tetragonal hafnium selenide (Hf5Se4) (I4/m) was studied in GGA-PBEsol, where its formation energy from the elements equals -1.03 eV atom⁻¹.
Within HSE, trigonal SnCd3STe3 (P3m1) is found to have a formation energy from the elements of -0.48 eV atom⁻¹.
Within LAK, tetragonal titanium nitride (Ti4N3) (I4/mmm) is found to have a formation energy from the elements of -1.62 eV atom⁻¹.
Within rev-vdW-DF2, tetragonal iron iridium palladium germanide (Fe4IrPdGe2) (P-4m2) is found to have a magnetization M of 1.14 μ_B/atom.
Within HSE, monoclinic tungsten trioxide (P21/c) ((010) in-plane biaxial strain of +1%) is found to have a computed E_g of 2.56 eV. In experiments on WO3 (P21/c), the band gap is 2.7 eV (n-type).
rhombohedral hafnium titanium nickel silicide (HfTiNi2Si2) (R3m) ((0001) biaxial strain, ε_∥ = -1.5%, ε_⊥ = 0) was studied in GGA-PBEsol, where its computed E_g equals 0.71 eV.
tetragonal Ni5Ag4 intermetallic (I4/m) was studied in EAM (force field) (remark: without LO-TO splitting), where its maximum zone-center phonon frequency (no LO-TO splitting) equals 230 cm⁻¹.
rhombohedral PAt3 (R-3) ((0001) biaxial strain, ε_∥ = +1.5%, ε_⊥ = 0) was studied in HSE06+D3(BJ) (remark: doubtful), where its m_e* equals 0.36 mₑ.
rhombohedral ordered Cd0.8Zn0.2S (R3m) was studied in WC, where its computed E_g equals 1.18 eV.
BiTaO4 (P-4m2) was studied in SevenNet-0 (machine-learned potential), where its formation energy from the elements equals -1.99 eV atom⁻¹.
Within r²SCAN, BaAg2SiO3Se (Cmm2) (-1% biaxial strain in the (100) plane) is found to have an E_strain of 1.001 meV per atom and a mean in-plane normal stress in the tension-positive convention of -0.906 GPa.
Within LDA, ruthenium (Ru) ([1-100], [0001] shear strain component = +3.38%) is found to have a N(E) within ~0.2 eV of E_F of 0.788 states/eV per atom, a Fermi-surface average of v_F of 6.644 10⁵ m/s, an E_strain of 10.15 meV per atom and a shear stress τ of 7.295 GPa.
tetragonal TaMoCo4Al2 intermetallic (P4/mmm) ((001) in-plane biaxial strain of +1.5%) was studied in LDA (VWN), where its computed E_g equals 0.00 eV.
rhombohedral PbSrPBr (R3m) was studied in GGA-PBEsol, where its frequency of the lowest Γ-point optical mode (negative values denote imaginary frequencies) equals 62.04 cm⁻¹.
Within GGA-PBEsol, tetragonal calcium bismuth oxide (Ca5Bi2O2) (P4/mmm) ((001) in-plane biaxial strain of +2.4%) is found to have an atomic volume of 24.4 Å^3/atom.
Within TASK, SrBa2PbTe4 (P2/m) (remark: doubtful) is found to have a m_e* of 0.39 mₑ.
Within MACE-MPA-0 (machine-learned potential), Pb2Sn2SeS3 (Cmmm) is found to have a frequency of the lowest Γ-point optical mode (negative values denote imaginary frequencies) of -112.8 cm⁻¹.
Within PBEsol+SOC, tetragonal iron iridium cobalt silicide (Fe4IrCoSi2) (P-4m2) is found to have a N(E) within ~0.2 eV of E_F of 0.467 states/eV per atom, a highest spin moment of any atom of 2.679 μB and a maximum absolute local orbital moment of 0.062 μB.
monoclinic magnesium cadmium zinc oxide (Mg3Cd2Zn3O8) (Cm) (at 12 GPa) was studied in GLLB-SC, where its direction-averaged hole mass m_h (harmonic mean) equals 1.518 mₑ.
Within PET-MAD-S 1.6 (machine-learned potential), tetragonal NbSbO5 (P4/nmm) (fixed NbVO5 cell) is found to have a c44 of 38.02 GPa, a ν (Hill average) of 0.368, a polycrystalline longitudinal sound velocity of 5.195 km/s, a polycrystalline transverse sound velocity of 2.373 km/s and a Debye characteristic temperature from elastic data of 334.1 K.
Within LDA, CsCl-type thallium bromide is found to have an atomic volume of 28.2 Å^3/atom. Experimentally, it has a volume of 31.52 Å³/atom (diffraction).
thiourea (CH4N2S) phase VI (Pnma) (at 3 GPa) was studied in r²SCAN+D3(BJ), where its computed direct band gap equals 3.464 eV.
Within EAM (force field), tetragonal Ta4Co5 intermetallic (I4/mmm) is found to have a bulk modulus B of 207 GPa.
tetragonal BaNaSeF (P4/nmm) was studied in HSE, where its m_e* equals 0.34 mₑ.
Within LAK, monoclinic Mo2Ni7 intermetallic (C2/m) is found to have a N(E) within ~0.2 eV of E_F of 0.852 states/eV per atom.
Within PET-MAD-S 1.6 (machine-learned potential), Y3CuSe6 (P-1) (+2% uniaxial strain along [001]) is found to have an atomic volume of 25.6 Å^3/atom.
Within GGA-PBEsol, tetragonal Al3Cu4 intermetallic (I4/mmm) (-0.5% uniaxial deformation along [001]) is found to have a N(E) within ~0.2 eV of E_F of 0.192 states/eV per atom and an E_strain of 0.145 meV per atom.
KBaP (F-43m) was studied in RS-DDH, where its strong-absorption onset (α = 10 μm⁻¹) equals 2.895 eV, its optical reflectance for 589 nm light equals 20.39 %, its n at 589 nm equals 2.647, its k at 589 nm equals 0.002, its n at 193 nm equals 1.310 and its k at 193 nm equals 1.455.
Within GGA-PBEsol, ZrPdCuIn (F-43m) (on the lattice of TiPdCuIn) is found to have a c44 of 103.3 GPa, a ν (Hill average) of 0.373, a polycrystalline longitudinal sound velocity of 5.347 km/s, a polycrystalline transverse sound velocity of 2.407 km/s and a Debye characteristic temperature from elastic data of 324.7 K.
Within r²SCAN, tetragonal Ti4Ir2Co4NiPtAl4 (I-42m) (+2% uniaxial deformation along [001]) is found to have a mean ε_trans of -0.662 %.
tetragonal Pt4Cu3Al intermetallic (I4/mmm) was studied in MACE-MPA-0 (machine-learned potential), where its c44 equals 97.60 GPa, its ν (Hill average) equals 0.339, its polycrystalline longitudinal sound velocity equals 4.307 km/s, its polycrystalline transverse sound velocity equals 2.127 km/s and its Debye characteristic temperature from elastic data equals 295.4 K.
trigonal zirconium titanium sulfide (Zr2TiS6) (P-31m) was studied in r²SCAN+rVV10, where its volumetric mass density equals 3.601 g/cm^3, its nearest-neighbor distance averaged over all atoms equals 2.474 Å, its lattice parameter a equals 6.223 Å, its cell length c equals 5.813 Å and its average distance from the Zr site to its 6 nearest neighbors equals 2.555 Å.